First-principles data

| compound | space group | system | method | remark | result | experiment |
|---|---|---|---|---|---|---|
| c-boron nitride | - | - | PET-OMat-S+D3(BJ) (machine-learned potential) | - | isotropic average of the lattice thermal conductivity tensor at 300 K 800.1 W/m-K; average κ_L at 300 K (isotopically pure) 1656 W/m-K | thermal conductivity 600 W/(m K) (cubic, 300 K) |
| ordered Ga0.25Al0.75As | I-42m | - | PET-OMat-S (machine-learned potential) | - | isotropic average of the lattice thermal conductivity tensor at 300 K 35.87 W/m-K; in-plane (⊥ c) lattice thermal conductivity at 300 K 36.60 W/m-K; lattice thermal conductivity κ_L along c at 300 K 34.39 W/m-K; average κ_L at 300 K (isotopically pure) 36.26 W/m-K | - |
| germanium dioxide (GeO2) | I41/amd | - | PET-OMat-S+D3(BJ) (machine-learned potential) | - | isotropic average of the lattice thermal conductivity tensor at 300 K 28.56 W/m-K; in-plane (⊥ c) lattice thermal conductivity at 300 K 28.81 W/m-K; lattice thermal conductivity κ_L along c at 300 K 28.06 W/m-K; average κ_L at 300 K (isotopically pure) 29.40 W/m-K | GeO2 (P42/mnm): thermal conductivity 52.9 W/(m K) (film, 1100 nm, along c, 300 K, time-domain thermoreflectance) |
| ordered Ga0.25Al0.75Sb | I-42m | - | PET-OMat-S (machine-learned potential) | - | isotropic average of the lattice thermal conductivity tensor at 300 K 27.15 W/m-K; in-plane (⊥ c) lattice thermal conductivity at 300 K 27.59 W/m-K; lattice thermal conductivity κ_L along c at 300 K 26.26 W/m-K; average κ_L at 300 K (isotopically pure) 27.58 W/m-K | - |
| wurtzite magnesium oxide | P63mc | - | PET-MAD-S 1.6 (machine-learned potential) | - | isotropic average of the lattice thermal conductivity tensor at 300 K 93.90 W/m-K; in-plane (⊥ c) lattice thermal conductivity at 300 K 83.59 W/m-K; lattice thermal conductivity κ_L along c at 300 K 114.5 W/m-K; average κ_L at 300 K (isotopically pure) 103.9 W/m-K | MgO (Fm-3m): thermal conductivity 37 W/(m K) (ceramic, 300 K), thermal conductivity 53 W/(m K) (300 K, time-domain thermoreflectance); MgO (cubic, Fm-3m): thermal conductivity 37.7 W/(m K) (311 K) |
| C2 Ca1 Cd1 O6 | R-3 | - | PET-OMAD-S (machine-learned potential) | - | isotropic average of the lattice thermal conductivity tensor at 300 K 3.204 W/m-K; in-plane (⊥ c) lattice thermal conductivity at 300 K 3.372 W/m-K; lattice thermal conductivity κ_L along c at 300 K 2.869 W/m-K; average κ_L at 300 K (isotopically pure) 3.228 W/m-K | - |
| ZnTe | F-43m | - | DFT-PBEsol | - | isotropic average of the lattice thermal conductivity tensor at 300 K 22.16 W/m-K; average κ_L at 300 K (isotopically pure) 23.42 W/m-K | thermal conductivity 0.18 W/(cm K) (300 K, lattice part) |
| C2 Pt1 Rb2 | P-3m1 | +1.5% biaxial strain in the (0001) plane | PET-OMat-S (machine-learned potential) | - | isotropic average of the lattice thermal conductivity tensor at 300 K 4.757 W/m-K; in-plane (⊥ c) lattice thermal conductivity at 300 K 0.948 W/m-K; lattice thermal conductivity κ_L along c at 300 K 12.38 W/m-K; average κ_L at 300 K (isotopically pure) 4.804 W/m-K | - |
| moissanite-6H (silicon carbide) | - | - | PET-OMAD-S+D3(BJ) (machine-learned potential) | - | isotropic average of the lattice thermal conductivity tensor at 300 K 414.9 W/m-K; in-plane (⊥ c) lattice thermal conductivity at 300 K 467.8 W/m-K; lattice thermal conductivity κ_L along c at 300 K 309.1 W/m-K; average κ_L at 300 K (isotopically pure) 469.6 W/m-K | thermal conductivity 4.9 W/(cm K), or 490 W/(m K) (6H, 293 K, doping 1e17 cm-3), thermal conductivity 4.9 W/(cm K) (6H, in the basal plane, 298 K), thermal conductivity 273 W/(m K) (6H, single crystal, along c, 300 K, semi-insulating) |
| rorisite (CaFCl) | - | -3% biaxial strain in the (001) plane | PET-OMat-S (machine-learned potential) | - | isotropic average of the lattice thermal conductivity tensor at 300 K 3.357 W/m-K; in-plane (⊥ c) lattice thermal conductivity at 300 K 4.333 W/m-K; lattice thermal conductivity κ_L along c at 300 K 1.406 W/m-K; average κ_L at 300 K (isotopically pure) 3.381 W/m-K | - |
| GaAlSb2 | P3m1 | - | PET-OMAD-S (machine-learned potential) | - | isotropic average of the lattice thermal conductivity tensor at 300 K 25.67 W/m-K; in-plane (⊥ c) lattice thermal conductivity at 300 K 26.09 W/m-K; lattice thermal conductivity κ_L along c at 300 K 24.82 W/m-K; average κ_L at 300 K (isotopically pure) 26.13 W/m-K | - |
| rock-salt MgS | Fm-3m | -1% biaxial strain in the (001) plane | PET-OMat-S (machine-learned potential) | - | isotropic average of the lattice thermal conductivity tensor at 300 K 16.91 W/m-K; in-plane (⊥ c) lattice thermal conductivity at 300 K 17.59 W/m-K; lattice thermal conductivity κ_L along c at 300 K 15.55 W/m-K; average κ_L at 300 K (isotopically pure) 17.68 W/m-K | - |
| wurtzite germanium carbide | P63mc | +1% biaxial strain in the (0001) plane | PET-OMAD-S+D3(BJ) (machine-learned potential) | - | isotropic average of the lattice thermal conductivity tensor at 300 K 234.9 W/m-K; in-plane (⊥ c) lattice thermal conductivity at 300 K 240.8 W/m-K; lattice thermal conductivity κ_L along c at 300 K 223.1 W/m-K; average κ_L at 300 K (isotopically pure) 839.1 W/m-K | - |
| hexagonal diamond Si | P63/mmc | - | PET-OMat-S (machine-learned potential) | - | isotropic average of the lattice thermal conductivity tensor at 300 K 107.7 W/m-K; in-plane (⊥ c) lattice thermal conductivity at 300 K 109.7 W/m-K; lattice thermal conductivity κ_L along c at 300 K 103.8 W/m-K; average κ_L at 300 K (isotopically pure) 113.7 W/m-K | Si (Fd-3m): thermal conductivity 1.45 W/(cm K) (n-type); Si (diamond, Fd-3m): thermal conductivity 1.48 W/(cm K) (300 K), thermal conductivity 1.5 W/(cm K) |
| tetragonal lead titanate | - | - | DFT-PBEsol | doubtful | isotropic average of the lattice thermal conductivity tensor at 300 K 4.798 W/m-K; in-plane (⊥ c) lattice thermal conductivity at 300 K 5.633 W/m-K; lattice thermal conductivity κ_L along c at 300 K 3.127 W/m-K; average κ_L at 300 K (isotopically pure) 4.808 W/m-K | thermal conductivity 2 W/(m K) (single crystal), thermal conductivity 5.03 W/(m K) (300 K) |
| As2 Mg2 Sr1 | P-3m1 | - | PET-OMAD-S (machine-learned potential) | - | isotropic average of the lattice thermal conductivity tensor at 300 K 6.421 W/m-K; in-plane (⊥ c) lattice thermal conductivity at 300 K 6.454 W/m-K; lattice thermal conductivity κ_L along c at 300 K 6.355 W/m-K; average κ_L at 300 K (isotopically pure) 6.484 W/m-K | - |
| ordered Sc0.5Ga0.5N | P3m1 | - | PET-OMat-S+D3(BJ) (machine-learned potential) | - | isotropic average of the lattice thermal conductivity tensor at 300 K 47.77 W/m-K; in-plane (⊥ c) lattice thermal conductivity at 300 K 52.97 W/m-K; lattice thermal conductivity κ_L along c at 300 K 37.38 W/m-K; average κ_L at 300 K (isotopically pure) 49.27 W/m-K | - |
| wurtzite zinc sulfide | - | +1.5% biaxial strain in the (0001) plane | PET-OMAD-S (machine-learned potential) | - | isotropic average of the lattice thermal conductivity tensor at 300 K 35.13 W/m-K; in-plane (⊥ c) lattice thermal conductivity at 300 K 35.11 W/m-K; lattice thermal conductivity κ_L along c at 300 K 35.18 W/m-K; average κ_L at 300 K (isotopically pure) 39.02 W/m-K | unstrained ZnS (cubic, F-43m): thermal conductivity 0.27 W/(cm K) (300 K); unstrained ZnS (wurtzite, P63mc): thermal conductivity 27 W/(m K) (in the basal plane); unstrained ZnS (zincblende, F-43m): thermal conductivity 0.26 W/(cm K) (300 K) |
| zinc-blende CdSe | F-43m | - | PET-OMat-S (machine-learned potential) | - | isotropic average of the lattice thermal conductivity tensor at 300 K 10.37 W/m-K; average κ_L at 300 K (isotopically pure) 10.67 W/m-K | CdSe (P63mc): thermal conductivity 0.063 W/(cm K) (300 K) |
| galena (lead sulfide) | Fm-3m | started as rocksalt | DFT-PBEsol | - | isotropic average of the lattice thermal conductivity tensor at 300 K 2.037 W/m-K; average κ_L at 300 K (isotopically pure) 2.039 W/m-K | thermal conductivity 2.3 W/(m K) (galena) |
| potassium lanthanum sulfide (KLaS2) | R-3m | - | PET-OMat-S (machine-learned potential) | - | isotropic average of the lattice thermal conductivity tensor at 300 K 3.053 W/m-K; in-plane (⊥ c) lattice thermal conductivity at 300 K 3.774 W/m-K; lattice thermal conductivity κ_L along c at 300 K 1.610 W/m-K; average κ_L at 300 K (isotopically pure) 3.066 W/m-K | - |
| carbon (C) | Fd-3m | - | DFT-PBEsol | - | isotropic average of the lattice thermal conductivity tensor at 300 K 2359 W/m-K; average κ_L at 300 K (isotopically pure) 3265 W/m-K | thermal conductivity 2400 W/(m K) (single crystal, 295 K) |
| Nowotny–Juza lithium zinc arsenide | - | at 12 GPa | PET-MAD-S 1.6+D3(BJ) (machine-learned potential) | - | isotropic average of the lattice thermal conductivity tensor at 300 K 20.60 W/m-K; average κ_L at 300 K (isotopically pure) 21.29 W/m-K | - |
| Si2N2O | Cmc21 | - | PET-MAD-S 1.6 (machine-learned potential) | - | isotropic average of the lattice thermal conductivity tensor at 300 K 80.81 W/m-K; average κ_L at 300 K (isotopically pure) 82.16 W/m-K | - |
| ordered Sc0.75In0.25N | R-3m | - | PET-OMAD-S (machine-learned potential) | - | isotropic average of the lattice thermal conductivity tensor at 300 K 11.30 W/m-K; in-plane (⊥ c) lattice thermal conductivity at 300 K 13.24 W/m-K; lattice thermal conductivity κ_L along c at 300 K 7.432 W/m-K; average κ_L at 300 K (isotopically pure) 11.31 W/m-K | - |